First-principles data

Task: estimate the HSE06@PBE result for a 2D sheet of MoSSe (P6₃mc) (1L nanosheet) (remark: doubtful).
Answer: CBM depth below vacuum 3.16 eV

Task: estimate the r2SCAN meta-GGA result for CGeSi₂ (112̄0) (P3m1) (5.2 Å thin film).
Answer: density of states within about 0.2 eV of the Fermi energy 0.182 states/eV per atom

Q: What does PBE0@PBE give for a 2D sheet of γ-gallium selenide (2-layer)?
A: The calculated band gap Eg is 2.83 eV.
Experimentally, GaSe (R3m) has a band gap of 3.5 eV (film, doped, 1 layer, 77 K, Scanning tunnelling spectroscopy).

Task: estimate the HSE06 hybrid DFT result for ClHKNa (I4̄m2).
Answer: calculated band gap Eg 4.77 eV